Calculated properties

HSE06 hybrid DFT gives BaIrRh2In4 [R-3m] (+3% biaxial strain in the (11-20) plane) a theoretical bandgap of 0.00 eV.
HSE06 hybrid DFT predicts that YZrNO2 [I2_12_12_1] has a theoretical bandgap of 3.45 eV.
vdW-DF3-opt1 predicts that Ti3Re8Al [P3m1] has a DOS near E_F (about ±0.4 eV) of 0.822 states/eV per atom.
Stillinger-Weber (force field) predicts that Cd5HgS3Te3 [Cm] has a lowest zone-centre optic mode frequency (negative when imaginary) of 48.75 cm⁻¹.
MVS gives Rb2K2CdBi2 [R-3m] a theoretical bandgap of 1.32 eV.
HSE06 hybrid DFT predicts that Mo5RuGe2 [P-4m2] has a ΔH_f of -0.10 eV/atom.
DFT-LDA gives Ga2AlP2As [I4/mmm] (on the lattice of In2AlP2As) a DOS near E_F (about ±0.2 eV) of 0.573 states/eV per atom.
HSE06 hybrid DFT gives Ba6TiO8 [Fm-3m] a K_0 of 83 GPa.
DFT (PBEsol) gives Ru3OsTe4Se4 [C2/m] (+1.5% uniaxial strain along [100], other dimensions held) an energy relative to the unstrained structure of 2.475 meV/atom and a uniaxial tensile stress (negative in compression) of 2.649 GPa.
HISS+SOC predicts that Hf2Ge [I4/mcm] (-0.8% biaxial strain in the (110) plane) has a theoretical bandgap of 0.00 eV. In the lab, unstrained Hf2Ge (I4/mcm) shows a band gap of 0 eV (metallic, no gap).
r2SCAN meta-GGA predicts that Ti2NiAl3 [R-3m] has a mass density of 4.429 g/cm3, an average nearest-neighbor distance ⟨d_NN⟩ of 2.587 angstrom, a cell length a of 5.098 angstrom, a cell parameter along the c axis of 11.76 angstrom and an average Ti-site bond length (16 nearest neighbors) of 2.964 angstrom.
DFT (PBEsol) predicts that Li6UO6 [R-3m] (+3% biaxial strain in the (0001) plane, other dimensions held) has a lowest zone-centre optic mode frequency (negative when imaginary) of 75.97 cm⁻¹, an average ε_∞ of 3.178, an orientationally averaged refractive index in the long-wavelength limit of 1.783 and a double refraction (n_e − n_o) of -0.078.
DFT (PBEsol) gives Ru2CuAl [P4/mmm] (remark: doubtful) a mean Fermi velocity ⟨v_F⟩ of 3.878 10⁵ m/s.
HSE06 hybrid DFT predicts that In2Al2NAs3 [Pmm2] (+1% uniaxial strain along [001]) has a theoretical bandgap of 0.00 eV.
HSE06 hybrid DFT predicts that HgPbSe2 [P-4m2] has a mass density of 6.789 g/cm3, an average nearest-neighbor distance ⟨d_NN⟩ of 2.765 angstrom, a cell length a of 4.570 angstrom, a cell parameter along the c axis of 6.626 angstrom and an average Se-site bond length (4 nearest neighbors) of 2.828 angstrom.
DFT (PBEsol) gives Fr3KBr4 [Cmmm] (+3% uniaxial strain along [010], other dimensions held) an energy relative to the unstrained structure of 3.165 meV/atom and a uniaxial tensile stress (negative in compression) of 0.723 GPa.